Calculated properties

Pb<sub>4</sub>C<sub>3</sub>Ge [P-43m, #215] by LDA -> mean atomic volume 19.8 Å3/atom
stishovite (SiO2) [P42/mnm], at 12 GPa by PBE -> mean atomic volume 7.7 Å3/atom; vs measured: SiO2 (P42/mnm) at ambient pressure: volume 7.75 Å³/atom (diffraction)
Sc<sub>2</sub>GeSb<sub>2</sub>Te<sub>7</sub> [P-3m1, #164] by vdW-DF-C09 -> mean atomic volume 30.4 Å3/atom
KInH2Se2 [Pm] by PBEsol -> mean atomic volume 22.2 Å3/atom
In<sub>5</sub>GaN<sub>6</sub> [P3m1, #156], -1.5% (11-20) biaxial strain by GFN1-xTB (tight binding) -> mean atomic volume 16.3 Å3/atom
AgKBr<sub>2</sub> [P-3m1, #164] by r2SCAN -> mean atomic volume 29.3 Å3/atom
SnCuAgSe<sub>3</sub> [Cm, #8], -0.75% [100] uniaxial strain by PBEsol -> mean atomic volume 24.7 Å3/atom
SnWO5 [I4mm] by MACE-MPA-0 (machine-learned potential) -> mean atomic volume 19.4 Å3/atom
yttrium hafnate pyrochlore, -2% [001] uniaxial strain by PBE -> mean atomic volume 13.1 Å3/atom
ordered SnS<sub>1.25</sub>Se<sub>0.75</sub> [Cm, #8], -1.5% (100) biaxial strain by LDA -> mean atomic volume 23.2 Å3/atom
MoGeSi [I4mm] by PBEsol -> mean atomic volume 14.1 Å3/atom
CaMnSe3 [I4/m] by SevenNet-l3i5 (machine-learned potential) (remark: not the ground state; doubtful: it relaxed to a cell whose proportions differ from the given one's by over 8%) -> mean atomic volume 22.7 Å3/atom
Mo<sub>2</sub>Nb<sub>3</sub>ZrN<sub>6</sub> [P3m1, #156], -1.2% (0001) biaxial strain by PET-OMAD-S (machine-learned potential) -> mean atomic volume 10.4 Å3/atom
Na<sub>4</sub>TeO<sub>5</sub> [P-1, #2], -3.6% (100) biaxial strain by PET-OMat-S+D3(BJ) (machine-learned potential) -> mean atomic volume 11.5 Å3/atom; vs measured: unstrained Na4TeO5 (P-1): volume 11.88 Å³/atom (diffraction)
NbTaAl<sub>2</sub>O<sub>8</sub> [C2, #5] by r2SCAN -> mean atomic volume 9.4 Å3/atom
Hg<sub>6</sub>S<sub>5</sub>Se [P3m1, #156] by PET-MAD-S 1.6 (machine-learned potential) -> mean atomic volume 26.7 Å3/atom